| crystal | space group | case | experiment | theory | remark | result |
|---|---|---|---|---|---|---|
| CoPdAu$_{2}$In | No. 156 | - | - | r2SCAN | - | mean density of states in a window of roughly ±0.4 eV centred on E$_{F}$ 0.461 states/eV per atom; highest spin magnetic moment among all atomic sites 2.097 μB |
| Y2Pt3PdCd2 | P3m1 | - | - | PET-OMAD-S (machine-learned potential) | - | Voigt–Reuss–Hill shear modulus 36.88 GPa; Young's modulus (Voigt–Reuss–Hill average) 100.5 GPa; second-order elastic constant C$_{11}$ 177.7 GPa; second-order elastic constant C$_{12}$ 112.7 GPa; second-order elastic constant C$_{13}$ 84.13 GPa; second-order elastic constant C$_{33}$ 185.3 GPa |
| ordered Sr$_{0.25}$Ca$_{0.75}$HfSb$_{2}$ | No. 166 | at p = 2 GPa | - | r2SCAN | - | atomic volume 27.7 Å^3/atom |
| CoAg | No. 166 | AFM, alternating (0001) planes | - | PBEsol | - | computed bandgap energy 0.00 eV |
| SnIn$_{2}$Se$_{2}$Te$_{2}$ | No. 119 | - | - | PET-OMat-S (machine-learned potential) | - | enthalpy of formation -0.27 eV/atom |
| WC-type molybdenum mononitride | No. 187 | - | MoN (δ, hexagonal): bulk modulus = 345 GPa | r2SCAN | - | bulk modulus K 370 GPa |
| L10 FeAu | - | - | - | LDA | doubtful | average Fermi velocity 3.234 10⁵ m/s |
| Ba$_{2}$AgAuIn | No. 44 | - | - | r2SCAN | - | density ρ 7.405 g/cc; average distance from each atom to its closest neighbor 3.151 Å |
| magnesium ditelluride | No. 166 | - | MgTe2 (Pa-3): volume = 28.89 Å³/atom (diffraction) | LDA | - | atomic volume 32.3 Å^3/atom |
| TiNbMoCu | No. 47 | biaxially strained by +1% in the (001) plane | - | r2SCAN | - | cell parameter a 3.266 Å; b-axis lattice constant 6.026 Å; length of lattice vector c 12.74 Å; density ρ 7.955 g/cc; average distance from each atom to its closest neighbor 2.718 Å; minimum first-shell coordination distance d$_{min}$ of Ti 2.689 Å |
| C$_{14}$H$_{4}$I$_{6}$N$_{4}$ | No. 2 | - | - | PET-MAD-S 1.6+D3(BJ) (machine-learned potential) | without LO-TO splitting | top zone-centre optical mode 3184 cm^-1 |
| CIN | No. 160 | at p = 2 GPa | - | rVV10 | - | directionally averaged hole effective mass (harmonic mean) 2.448 mₑ |
| Sc$_{3}$Co$_{2}$Zn | No. 123 | - | - | HSE06 | - | computed bandgap energy 0.00 eV |
| MnTe | P63/mmc | +2% biaxial strain in the (0001) plane | unstrained MnTe (NiAs type, P63/mmc): ordered moment = 5 μB (for Mn) | WC | - | mean density of states in a window of roughly ±0.2 eV centred on E$_{F}$ 0.392 states/eV per atom; average Fermi velocity 2.883 10⁵ m/s; highest spin magnetic moment among all atomic sites 3.873 μB |
| In2Ga2GeO8 | C2/m | - | - | r2SCAN | - | enthalpy of formation -1.93 eV/atom |
| Pb$_{3}$CdSeTe$_{3}$ | No. 8 | ε$_{biax}$ = +3% in the (001) plane, all other strains zero | - | PBEsol | - | directionally averaged hole effective mass (harmonic mean) 0.222 mₑ; E$_{strain}$ 18.45 meV per atom; average in-plane stress (tensile positive) 3.020 GPa |
| TaCu | No. 63 | - | - | r2SCAN | - | mean density of states in a window of roughly ±0.2 eV centred on E$_{F}$ 0.671 states/eV per atom; average Fermi velocity 3.892 10⁵ m/s; Voigt–Reuss–Hill shear modulus 55.49 GPa; Young's modulus (Voigt–Reuss–Hill average) 151.5 GPa; VRH Poisson's ratio 0.365; longitudinal acoustic velocity (polycrystalline average) 4.362 km s⁻¹ |
| Cr3Si-type Nb$_{3}$Si | - | ε$_{biax}$ = -2.25% in the (001) plane, all other strains zero | - | r2SCAN | - | mean density of states in a window of roughly ±0.2 eV centred on E$_{F}$ 1.128 states/eV per atom; E$_{strain}$ 24.70 meV per atom; average in-plane stress (tensile positive) -11.10 GPa |
| α-rhombohedral boron | - | uniaxially strained by +1.6% along [11$\bar{2}$0], zero transverse strain | - | HSE06 | - | average distance from each atom to its closest neighbor 1.721 Å; minimum first-shell coordination distance d$_{min}$ of B 1.667 Å; longest B bond length in the first coordination shell 2.058 Å |
| ordered Hf$_{0.5}$Ti$_{0.5}$SnSe$_{4}$ | No. 2 | - | - | rVV10 | - | enthalpy of formation -0.68 eV/atom |
| La$_{2}$S$_{2}$HF | No. 40 | - | - | PBEsol | - | bulk modulus K 90 GPa |
| MnRuFeAl | No. 216 | - | - | LDA | not the ground state | mean density of states in a window of roughly ±0.2 eV centred on E$_{F}$ 0.392 states/eV per atom; average Fermi velocity 1.790 10⁵ m/s; electron spin polarization in an energy window around E$_{F}$ 61.41 %; highest spin magnetic moment among all atomic sites 2.132 μB |
| YGe$_{3}$ | No. 63 | - | - | SevenNet-l3i5 (machine-learned potential) | - | atomic volume 21.0 Å^3/atom |
| ScTa2Ga4 | I4/mmm | +0.75% biaxial strain in the (001) plane | - | LDA+SOC | - | computed bandgap energy 0.00 eV |
| tetragonal BeAg2SnSe4 | I-42m, #121 | - | - | HSE06 | - | computed smallest direct gap 0.733 eV |
| ZrCu4Cd | F-43m | - | - | PBEsol | - | bulk modulus K 147 GPa |
| tetragonal silicon disulfide | - | at p = 6 GPa | - | rSCAN | - | directionally averaged hole effective mass (harmonic mean) 1.015 mₑ |
| Sn$_{3}$S$_{3}$Se$_{2}$Te | No. 156 | biaxially strained by +0.8% in the (0001) plane | - | r²SCAN+D3(BJ) | - | cell parameter a 3.809 Å; length of lattice vector c 18.46 Å; density ρ 5.281 g/cc; average distance from each atom to its closest neighbor 2.677 Å; minimum first-shell coordination distance d$_{min}$ of Te 2.897 Å; longest Te bond length in the first coordination shell 2.897 Å |
| As4Te5 | P21/m | at 0.5 GPa | - | HSE06+D3 | - | cell parameter a 7.895 Å; b-axis lattice constant 8.671 Å; length of lattice vector c 8.603 Å; density ρ 5.404 g/cc; average distance from each atom to its closest neighbor 2.568 Å; minimum first-shell coordination distance d$_{min}$ of As 2.490 Å |
| W$_{2}$CrMn | No. 225 | - | - | HSE06 | - | mean density of states in a window of roughly ±0.2 eV centred on E$_{F}$ 0.438 states/eV per atom; average Fermi velocity 4.610 10⁵ m/s; second-order elastic constant C$_{12}$ 203.6 GPa; second-order elastic constant C$_{44}$ 157.1 GPa |
| CB$_{4}$Cl$_{6}$O | No. 160 | - | - | r²SCAN+D3(BJ) | - | computed bandgap energy 4.48 eV |
| In3Al3Se2Te4 | Cm | +0.5% biaxial strain in the (001) plane | - | HSE06+D3 | - | computed smallest direct gap 1.939 eV; E$_{strain}$ 0.220 meV per atom; average in-plane stress (tensile positive) 0.220 GPa |